DFT results

PET-OMat-S (machine-learned potential) gives Al$_3$P$_2$As (space group P3m1, trigonal) (at 3 GPa) a volume of 21.0 Å³ per atom.
When Cr3Pt (Pm-3n) at ambient pressure is measured, the volume is 13.03 Å³/atom (diffraction). r²SCAN predicts that A15 Cr3Pt (space group Pm-3n) (at 3 GPa) has a volume of 12.3 Å³ per atom.
r²SCAN predicts that LaInS$_2$ (space group Pmma, orthorhombic) has a volume of 25.5 Å³ per atom.
PET-OMat-S (machine-learned potential) predicts that CaLaMg$_4$ (space group Immm, orthorhombic) has a volume of 29.1 Å³ per atom.
When SiS2 (I-42d) at ambient pressure is measured, the volume is 21.34 Å³/atom (diffraction). rev-vdW-DF2 gives CdI2-type SiS2 (space group P-3m1) (at 1.5 GPa) a volume of 17.5 Å³ per atom.
HISS gives Ga$_4$PAsSb$_2$ (space group Pmm2, orthorhombic) a volume of 24.6 Å³ per atom.
HSE06 gives La$_4$Pt$_4$MgCd (space group C2/m, monoclinic) a volume of 24.0 Å³ per atom.
Measurements on Ag3AsO4 (P-43n) find a volume of 14.31 Å³/atom (diffraction). PBEsol gives Ag3AsO4 (space group P-43n) a volume of 14.1 Å³ per atom.
HISS+SOC gives LaZn$_3$Ga (space group I4mm, tetragonal) a volume of 19.7 Å³ per atom.
PBEsol predicts that VNb3C2P2 (space group P3m1) has a volume of 12.7 Å³ per atom.
LDA predicts that Ag$_4$NiAu (space group P4/mmm, tetragonal) has a volume of 15.1 Å³ per atom.
r²SCAN predicts that Mo2VSi3 (space group Amm2) has a volume of 13.7 Å³ per atom.
HSE06+D3(BJ) gives ordered In$_{1.5}$Al$_{0.5}$S$_3$ (space group Cm, monoclinic) a volume of 21.5 Å³ per atom.
In the lab, SrZrO3 (Pnma) shows a volume of 13.79 Å³/atom (diffraction). HSE06 predicts that strontium zirconium oxide (space group R$\bar{3}$c, rhombohedral) has a volume of 13.9 Å³ per atom.
PBEsol predicts that InGa$_2$AlSb$_3$As (space group P1, triclinic) has a volume of 28.4 Å³ per atom.
LDA gives Ru$_2$NiAl$_3$ (space group P4/mmm, tetragonal) a volume of 12.5 Å³ per atom.